formula & symmetry & case & method & remark & result & experiment \\
\hline
YAg2In & Fm-3m & - & LDA+U & - & density of states within about 0.4 eV of the Fermi level 0.353 states/eV per atom & - \\
BaCu$_{2}$S$_{2}$ & I4$_{1}$/amd & - & HSE06 hybrid DFT & - & theoretical smallest direct gap 2.784 eV & BaCu2S2 (α, Pnma): band gap 2.3 eV \\
Zr4Ag3In & P4/mmm & - & optB88-vdW & - & theoretical band gap 0.00 eV & - \\
TaMo$_{8}$ & I4/mmm & - & LAK & - & density of states within about 0.2 eV of the Fermi level 0.461 states/eV per atom & - \\
RbCdP & P6$_{3}$/mmc & - & vdW-DF & doubtful: the gap is so narrow that the bands may be crossed or inverted & theoretical band gap 0.08 eV & - \\
MgZnYSi2 & Pmmm & - & DFT-LDA & doubtful: the cell and its end members may not have kept one structure & energy of mixing from Mg2YSi2 and Zn2YSi2 in the P4/mmm structure -16.64 meV/atom & - \\
AgLi2PS4 & I-42m & +4.5% shear strain between [100] and [001] & r2SCAN meta-GGA & without LO-TO splitting & highest zone-center phonon 528 cm-1 & - \\
CaFeOS & P2$_{1}$ & +2.4% biaxial strain in the (100) plane & HSE06 hybrid DFT & - & highest zone-centre vibration of the computed cell 566.4 cm⁻¹; largest spin moment on one atom 3.352 μB; energy relative to the unstrained cell 8.631 meV/atom; mean in-plane stress, positive in tension 3.194 GPa & - \\
ordered Cd$_{0.75}$Zn$_{0.25}$Se$_{0.25}$Te$_{0.75}$ & R3m & -2.25% biaxial strain in the (10-10) plane, other dimensions held & Stillinger-Weber (force field) & without LO-TO splitting & highest zone-center phonon 297 cm-1 & - \\
LuWN$_{3}$ & Pm & - & GGA-PBEsol & without LO-TO splitting & highest zone-center phonon 910 cm-1 & - \\
InGa3AsSb3 & Cm & - & r2SCAN meta-GGA & - & lowest optical phonon at the zone centre (negative if imaginary) 35.49 cm⁻¹ & - \\
Cu3SbSe4 & I-42m & - & r2SCAN meta-GGA & - & volume 22.6 Å³/atom & volume 22.59 Å³/atom (diffraction) \\